Computed values

## B1 CeN
optB88-vdW results
total magnetic moment per atom: 0.22 Bohr magnetons per atom

## CaIrO3 (Cmcm)
SCAN results
remark: in its own antiferromagnetic order
total magnetic moment per atom: 0.00 Bohr magnetons per atom
expt.: saturation moment per atom = 0.008 μB (polycrystal, 5 K, SQUID magnetometry)

## Th3P4-type La₃S₄
HSE06 results
total magnetic moment per atom: 0.00 Bohr magnetons per atom

## C15 LaPt₂ (Fd3̄m)
optB86b-vdW results
total magnetic moment per atom: 0.00 Bohr magnetons per atom